DFT results

Compound; Symmetry; System; observed; Theory; Remark; Result
rhombohedral Sb; R-3m; +6.75% shear strain between [0001] and [1-100]; -; DFT (r2SCAN); doubtful: the k-mesh, or the interpolation on it, may be too coarse; DOS within ~0.2 eV of EF 0.077 states/eV per atom
VNbO4; Cmmm; +1% biaxial strain in the (001) plane; -; DFT (PBEsol); -; "first-shell V bond distance (max.) 1.989 Å; strain perpendicular to the (001) plane -0.896 %"
Al₂NP; P6̄m2, no. 187; -; -; PBE+D3(BJ); doubtful: the cell is unstable against strain in DFT; "c11 156.6 GPa; c12 231.0 GPa; c13 33.79 GPa; c33 59.63 GPa; c44 11.88 GPa"
Pb₃Zn; I4/mmm, no. 139; -; -; MACE-MPA-0 (machine-learned potential); -; energy relative to the Fm3̄m phase -15.68 meV/atom
Sn₂Cd₂AsP₃; Cm, no. 8; -; -; DFT (PBEsol); doubtful: it includes the strain energy of another functional's geometry; formation energy per atom -0.1 eV atom⁻¹
rocksalt lithium hydride; -; [111] axis strained by +2%, remaining dimensions unchanged; -; PET-MAD-S 1.6+D3(BJ) (machine-learned potential); -; "strain energy 1.003 meV/atom; σ (uniaxial, tension positive) 2.123 GPa"
BN; F-43m; -; formation enthalpy -266.8 kJ/mol (cubic (c-BN), 298 K, fluorine combustion calorimetry); PET-OMAD-S (machine-learned potential); doubtful: it includes the strain energy of another functional's geometry; formation energy per atom -1.4 eV atom⁻¹
vacancy-ordered double perovskite cesium hexachloroplatinate; -; [111] axis strained by +1%, remaining dimensions unchanged; unstrained Cs2PtCl6 (Fm-3m): optical gap 2.16 eV (powder); WC; -; theoretical direct gap Eg,dir 1.994 eV
TiBaO₂S; P4/mmm, no. 123; -; -; MACE-MPA-0+D3(BJ) (machine-learned potential); -; formation energy per atom -2.6 eV atom⁻¹
lanthanum scandate (LaScO₃); C2/m, no. 12; -; -; DFT (LDA); doubtful; directional harmonic mean hole mass ⟨1/mh*⟩⁻¹ 1.698 m₀
W₂VTiN₂; C222₁, no. 20; -; -; DFT (PBE); -; atomic volume 12 Å3/atom
niobium oxyphosphate (NbPO₅); P4/nmm, no. 129; initial structure: P4/n; -; rSCAN; doubtful: it includes the strain energy of another functional's geometry; energy relative to the Pnma phase 3.58 meV/atom
GeBi₃SbSe₇; P3m1, no. 156; -; -; DFT (PBEsol); -; theoretical direct gap Eg,dir 0.155 eV
B2 LiMg; Pm-3m; -; -; AM05; -; "DOS within ~0.2 eV of EF 0.407 states/eV per atom; average band velocity magnitude at EF 9.022 10⁵ m/s"
NbTi2VO8; Cm; -; -; DFT (r2SCAN); -; atomic volume 12 Å3/atom
Y₂GaInN₄; Pm, no. 6; -; -; HSE06@PBE; -; theoretical VBM–CBM gap 1.5 eV
In₄Gd₃Si; I4/mcm, no. 140; -; -; PBE+U; -; largest on-site spin moment 6.960 μ_B
GaLi₃; Fm3̄m, no. 225; +1% uniaxial strain parallel to [111]; -; DFT (PBE); -; "DOS within ~0.2 eV of EF 0.402 states/eV per atom; average band velocity magnitude at EF 8.046 10⁵ m/s; strain energy 0.292 meV/atom; σ (uniaxial, tension positive) 0.584 GPa"
InBN₂; Pmm2, no. 25; -; -; PET-MAD-S 1.6 (machine-learned potential); doubtful: it includes the strain energy of another functional's geometry; formation energy per atom -0.1 eV atom⁻¹
ZrSiO4; P63mc; -; ZrSiO4 (I41/amd): band gap 7.1 eV (estimate from synchrotron-excited luminescence spectra); HSE06@PBE; -; theoretical VBM–CBM gap 6.5 eV
AlVSe4; I-4; -1.2% biaxial strain in the (001) plane; -; DFT (PBEsol); -; "strain energy 0.789 meV/atom; mean in-plane stress σ∥ (positive = tensile) -0.348 GPa"
CaCsIBr₂; P4/mmm, no. 123; -; -; r²SCAN+D3(BJ); -; directional harmonic mean hole mass ⟨1/mh*⟩⁻¹ 1.205 m₀
HgCd₃S₃Se; Pm, no. 6; [001] axis strained by +3%, remaining dimensions unchanged; -; PBE+D3; -; "directional harmonic mean hole mass ⟨1/mh*⟩⁻¹ 0.194 m₀; strain energy 5.593 meV/atom; σ (uniaxial, tension positive) 2.235 GPa"
ZnMgO₂; R3̄m, no. 166; biaxially strained by -3% in the (0001) plane; -; MACE-MPA-0 (machine-learned potential); -; "strain energy 19.65 meV/atom; mean in-plane stress σ∥ (positive = tensile) -10.94 GPa"
ZrSiS; P4/nmm; +0.5% biaxial strain in the (001) plane; -; DFT (LDA); -; lowest Γ-point phonon frequency excluding acoustic modes (imaginary reported as negative) 134.4 cm^-1
PaIr3; Pm-3m; +2.4% biaxial strain in the (001) plane, other dimensions held; -; DFT (PBEsol); -; "DOS within ~0.2 eV of EF 0.504 states/eV per atom; average band velocity magnitude at EF 5.931 10⁵ m/s; strain energy 35.77 meV/atom; mean in-plane stress σ∥ (positive = tensile) 13.66 GPa"
diniobium carbide (Nb₂C); P3̄m1, no. 164; -; a = 3.128, c = 4.974 Å (Mo2C type, pseudohexagonal), density 7.85 g/cm³ (Mo2C type, x-ray); DFT (PBE); -; "a-axis length 3.132 Å; unit cell dimension c 4.980 Å; crystal density 7.766 g/cm3; ⟨dNN⟩ 2.194 Å; smallest first-neighbour distance of carbon 2.194 Å; first-shell C bond distance (max.) 2.194 Å"
TaPbS3Te; P3m1; at 0.5 GPa; -; PBE+D3(BJ); -; atomic volume 23 Å3/atom
NaSn2; Fmmm; -; -; DFT (PBE); without LO-TO splitting; top zone-centre optical mode 139 cm^-1
manganese(II) fluoride (MnF₂); P4₂/mnm, no. 136; fixed NiF₂ cell; -; PBE+U; -; magnetic moment 0.0 μB per atom
ZnCdMgO₃; Cm, no. 8; at 8 GPa; -; DFT (PBEsol); doubtful; directional harmonic mean hole mass ⟨1/mh*⟩⁻¹ 0.556 m₀
BiAlPAs; Pmm2; at 0.5 GPa; -; DFT (PBEsol); -; "a-axis length 4.029 Å; b-axis length 4.255 Å; unit cell dimension c 6.270 Å; crystal density 5.280 g/cm3; ⟨dNN⟩ 2.491 Å; smallest first-neighbour distance of phosphorus 2.364 Å"